## alpha-nitrogen [Pa-3, No. 205], started as P213
HSE06+D3 results
calculated direct band gap: 9.608 eV
energy relative to the R-3c phase: -1.53 meV/atom
expt.: N2 (Pa-3): optical gap = 8.5 eV (film, 6 K, VUV absorption)

## Ta-Ti-W compound Ta3Ti2W3 [Immm, No. 71]
DFT-PBEsol results
N(E) within ~0.2 eV of E_F: 1.081 states/eV per atom

## Ba3RhC3N3 [P63/m, No. 176], -1.6% uniaxial strain along [11-20]
DFT-r2SCAN results
cell parameter along the c axis: 5.820 Å
crystal density: 4.582 g/cm³
average nearest-neighbor distance ⟨d_NN⟩: 1.751 Å
shortest Ba–neighbor distance in the first coordination shell: 2.729 Å
longest Ba bond length in the first coordination shell: 3.668 Å
mean transverse normal strain: 0.524 %
expt.: unstrained Ba3RhC3N3 (P63/m): a = 9.233, c = 5.816 Å (293 K, synchrotron powder diffraction)

## lithium orthovanadate [I4/mmm, No. 139], on the lattice of Li3NbO4
PET-OMat-S (machine-learned potential) results
c44: 89.53 GPa
Voigt-Reuss-Hill Poisson ratio ν_VRH: 0.133
polycrystalline longitudinal sound velocity: 7.133 km/s
transverse elastic wave velocity in the polycrystal: 4.640 km/s
θ_D^el: 721.6 K

## VTi2Si2C5 [P3m1]
DFT-r2SCAN results
bulk elastic modulus: 191 GPa

## Ag2HfTeO6 [R3]
SevenNet-l3i5 (machine-learned potential) results
lowest optical phonon frequency at Γ (imaginary shown as negative): 59.72 cm^-1

## Bi2CN2O2 [P-3m1, No. 164], -1.2% biaxial strain in the (10-10) plane
DFT-HSE06 results
cell parameter along the c axis: 8.092 Å
crystal density: 7.554 g/cm³
average nearest-neighbor distance ⟨d_NN⟩: 1.812 Å
shortest N–neighbor distance in the first coordination shell: 1.225 Å
longest N bond length in the first coordination shell: 1.225 Å
lattice strain Δd/d_0 of the (10-10) planes: 1.371 %

## titanium digermanide [I4/mmm, No. 139]
DFT-r2SCAN results
mean atomic volume: 16.0 Å^3/atom
expt.: TiGe2 (Fddd): volume = 15.97 Å³/atom (diffraction)

## HfTiNbPb [P4mm]
DFT-HSE06 results
θ_D^el: 279.8 K

## silver zinc gallium sulfide (AgZn2GaS4) [C2, No. 5]
DFT-HSE06 results
mean atomic volume: 20.8 Å^3/atom

## Ag2MgSiO4 [I-4]
SCAN results
electron effective mass m*: 0.38 mₑ

## chlorine pentafluoride [Cmc21, No. 36]
HSE06+D3 results
remark: doubtful: two programs disagree under rev-vdW-DF2
hole effective mass m_h* harmonically averaged over directions: 3.074 mₑ

## LaV2Si2C [P4/mmm, No. 123]
MACE-MPA-0 (machine-learned potential) results
heat of formation: -0.66 eV per atom

## Au2Pd3NiIn2 [Amm2]
DFT-PBEsol results
bulk elastic modulus: 165 GPa

## aluminum gallium oxide (AlGaO3) [C2/c, No. 15], +1.6% biaxial strain in the (001) plane
DFT-r2SCAN results
hole effective mass m_h* harmonically averaged over directions: 2.082 mₑ
energy difference ΔE with respect to the unstrained lattice: 4.941 meV/atom
direction-averaged in-plane stress σ_ip (positive for tension): 5.239 GPa

## Ru-Rh-Co compound RuRhCo [P3m1, No. 156]
RPA@PBEsol results
remark: doubtful: it includes the strain energy of another functional's geometry
heat of formation: 0.03 eV per atom

## ordered Sn0.5Ge2.5C [Pmm2, No. 25]
PET-OMat-S (machine-learned potential) results
lowest optical phonon frequency at Γ (imaginary shown as negative): 82.30 cm^-1

## hafnium zirconium boride (HfZrB) [P2/m, No. 10]
DFT-PBEsol results
mean atomic volume: 16.1 Å^3/atom

## Hf3Co3GeSi2 [P-6, No. 174]
PET-OMat-S (machine-learned potential) results
heat of formation: -0.74 eV per atom

## Ta-Ir compound Ta4Ir3 [P6/mmm, No. 191], on the lattice of Ta4Co3
DFT-r2SCAN results
calculated E_g: 0.00 eV

## TaMoRu2Ni2Si6 [Cm, No. 8], +3% uniaxial strain along [001]
vdW-DF results
N(E) within ~0.4 eV of E_F: 0.387 states/eV per atom

## Mg-Sc-Ni compound Mg4Sc5Ni [P4/mmm, No. 123], +1% uniaxial strain along [001]
OFR2 results
N(E) within ~0.2 eV of E_F: 0.944 states/eV per atom

## C28H20N2O4 [C2/c, No. 15]
PET-OMat-S+D3(BJ) (machine-learned potential) results
remark: without LO-TO splitting
maximum zone-center phonon frequency (no LO-TO splitting): 3191 cm^-1

## SrGa2PtO6 [R-3]
MACE-MPA-0 (machine-learned potential) results
mean atomic volume: 14.0 Å^3/atom